Calculated properties

tetragonal Cd<sub>2</sub>OS (I-42d)
functional: r2SCAN+U
magnetization M: 0.00 Bohr magnetons per atom

orthorhombic CaIrSn<sub>2</sub> (Cmcm)
functional: r2SCAN meta-GGA
magnetization M: 0.00 Bohr magnetons per atom

monoclinic TaWO<sub>5</sub> (C2/c)
functional: r2SCAN+U
magnetization M: 0.00 Bohr magnetons per atom

MgZrO3 (R-3)
functional: r2SCAN meta-GGA
magnetization M: 0.00 Bohr magnetons per atom

Na2Cu2Si4O11·2H2O (P-1)
functional: r2SCAN+rVV10
magnetization M: 0.00 Bohr magnetons per atom

monoclinic TeSe<sub>2</sub> (C2)
functional: r2SCAN+rVV10
magnetization M: 0.00 Bohr magnetons per atom

monoclinic FeO (C2/c)
functional: r2SCAN+U+rVV10
magnetization M: 0.00 Bohr magnetons per atom

Mo2NiB2 (Immm)
functional: r2SCAN meta-GGA
magnetization M: 0.00 Bohr magnetons per atom

monoclinic Al<sub>2</sub>(PO<sub>4</sub>)(OH)<sub>3</sub> (C2/m)
functional: r2SCAN meta-GGA
magnetization M: 0.00 Bohr magnetons per atom

orthorhombic SrNb<sub>2</sub>O<sub>4</sub> (Pbcm)
functional: r2SCAN meta-GGA
magnetization M: 0.00 Bohr magnetons per atom

tetragonal Th<sub>4</sub>Pd<sub>15</sub>Cd (P4/mmm)
functional: r2SCAN meta-GGA
magnetization M: 0.00 Bohr magnetons per atom

cubic TmCrF<sub>6</sub> (Fm-3m)
functional: r2SCAN+U
remark: 4f moments left out
magnetization M: 0.00 Bohr magnetons per atom

rhombohedral Ca<sub>5</sub>La<sub>3</sub>S<sub>8</sub> (R-3m)
functional: r2SCAN meta-GGA
magnetization M: 0.00 Bohr magnetons per atom

orthorhombic Cd<sub>2</sub>ZnO<sub>3</sub> (Imm2)
functional: r2SCAN meta-GGA
magnetization M: 0.00 Bohr magnetons per atom

AuCu3-type YSn<sub>3</sub> (Pm-3m)
functional: r2SCAN meta-GGA
magnetization M: 0.00 Bohr magnetons per atom

monoclinic Zr<sub>2</sub>NiGe (P2<sub>1</sub>/m)
functional: r2SCAN meta-GGA
magnetization M: 0.00 Bohr magnetons per atom

orthorhombic Co<sub>2</sub>Sc<sub>2</sub>O<sub>3</sub>S<sub>2</sub> (Imm2)
functional: r2SCAN meta-GGA
magnetization M: 0.00 Bohr magnetons per atom

rhombohedral KCu<sub>4</sub>As<sub>2</sub> (R-3m)
functional: r2SCAN meta-GGA
magnetization M: 0.00 Bohr magnetons per atom

orthorhombic Ba<sub>2</sub>SiS<sub>4</sub> (Pnma)
functional: r2SCAN meta-GGA
magnetization M: 0.00 Bohr magnetons per atom

cubic PdIn<sub>2</sub> (Fm-3m)
functional: r2SCAN meta-GGA
magnetization M: 0.00 Bohr magnetons per atom

Nb2Cr2C3 (P4/mmm)
functional: DFT (PBEsol)
magnetization M: 0.00 Bohr magnetons per atom

bixbyite-type Tm<sub>2</sub>S<sub>3</sub>
functional: r2SCAN meta-GGA
remark: 4f moments left out
magnetization M: 0.00 Bohr magnetons per atom

B20 MnGe
functional: r2SCAN meta-GGA
magnetization M: 0.00 Bohr magnetons per atom
observed: saturation moment per atom = 1 μB (cubic B20 (FeSi type), ceramic, high-field magnetisation)

orthorhombic SrGa<sub>2</sub>Te<sub>4</sub> (Cccm)
functional: r2SCAN+rVV10
magnetization M: 0.00 Bohr magnetons per atom